With PBE, we obtain for the (100) surface plane of Cs2Se3 (space group Cmc2_1, No. 36) (8.1 Å film) a calculated lowest direct band-gap energy E_dir of 1.113 eV. Calculations on a two-dimensional (2D) nanosheet of Bi2InSbTe6 (space group Pm, No. 6) (1 layer) with r2SCAN+rVV10 (remark: doubtful: it includes the strain energy of another functional's geometry) yield a formation energy per atom of -0.19 eV atom⁻¹. Calculations on the (110) surface plane of Ti2ZnSn (space group Pmmm, No. 47) (9.5 Å film) with PBE yield a density of states within about 0.2 eV of the Fermi energy of 1.113 states/eV per atom. With r2SCAN, we obtain for the (001) surface plane of Ti2NbN3 (space group I4/mmm, No. 139) (19.2 Å film) a density of states within about 0.2 eV of the Fermi energy of 0.434 states/eV per atom. Calculations on a neutral In-on-Al antisite defect in InGaAl2N4 (space group P-42m, No. 111) (32-atom cell, from the pure elements) with PBE yield an E_form of 3.18 eV. Calculations on the (11-20) surface plane of Ga3As2Sb (space group P3m1, No. 156) (4.2 Å film) with AM05 yield an ionization potential (IP) of 5.01 eV. With PBE, we obtain for the (010) surface plane of W2GeSi3 (space group Amm2, No. 38) (4.6 Å film) (remark: doubtful) a density of states within about 0.2 eV of the Fermi energy of 0.783 states/eV per atom. Calculations on Sn2SiGeO8 (space group Cmmm) with r2SCAN+rVV10 yield a mixing enthalpy with respect to Cmmm SnGeO4 and Cmmm SnSiO4 of 0.413 meV/atom. Experiment gives SnTe (Fm-3m) a volume of 31.11 Å³/atom (diffraction). With SevenNet-l3i5 (machine-learned potential), we obtain for beta-stannous telluride a cell volume per atom of 33.0 A^3/atom. With PBEsol, we obtain for C incorporated on the N sublattice (site 2 of 3) in YSc4N5 (space group R-3m, No. 166) (1 in 15) (remark: doubtful) a total spin moment per cell of 0.177 μB and a maximum spin magnetic moment on a single atom of 0.053 μB. With PET-OMAD-S+D3(BJ) (machine-learned potential), we obtain for WMoTeSSe2 (space group Pm, No. 6) a G_VRH of 48.70 GPa, a Hill Young's modulus E_H of 119.5 GPa, a maximum zone-centre phonon frequency ω_max of the modelled cell of 404.7 cm^-1, a mixing enthalpy with respect to Pm WMoS2Se2 and Pm WMoTe2Se2 of 5.975 meV/atom and a Poisson's ratio (Hill) of 0.227. With PBEsol, we obtain for Zn2AsI (space group P3m1, No. 156) a C33 of 34.93 GPa and a C44 of 4.56 GPa.